First-principles data

## Sn2Ge5C (space group Cmm2)
GGA-PBEsol results
mean atomic volume: 22.3 Å3/atom

## Ga1 Ge1 Sr1 Zn2 (space group I4mm, #107)
HISS results
mean atomic volume: 20.2 Å3/atom

## Mg2Si (space group P4/nmm)
HSE06 results
mean atomic volume: 19.9 Å3/atom
observed: Mg2Si (Fm-3m): volume 21.34 Å³/atom (diffraction)

## anatase TiO2
rigid-ion Morse (force field) results
mean atomic volume: 11.4 Å3/atom
observed: volume 12.01 Å³/atom (diffraction)